Cd3(SeO3)2(SeO4) (P21): theory against experiment

Volume. Calculations give 14.34 Å³/atom with PBEsol, 14.38 Å³/atom with r2SCAN, 14.56 Å³/atom with MACE-MPA-0+D3(BJ) (machine-learned potential) and 14.33 Å³/atom with PET-MAD-S 1.6 (machine-learned potential). Measurements give 14.24 Å³/atom (293 K, diffraction).

Band gap. Calculations give 3.16 eV with PBEsol, 4.97 eV with HSE06, 3.21 eV with PBE, 3.76 eV with r2SCAN+D3(BJ), 5.67 eV with PBE0@PBE, 3.76 eV with r2SCAN+D4, 3.18 eV with WC, 4.89 eV with HSE06@PBE and 3.93 eV with r2SCAN. In the lab it is 4.39 eV (298 K, UV-vis diffuse reflectance).